Benchmark for Bi2CdO6 (P321)

Volume
- calculated, r2SCAN meta-GGA: 13.9 Å³/atom
- measured: 13.93 Å³/atom (diffraction)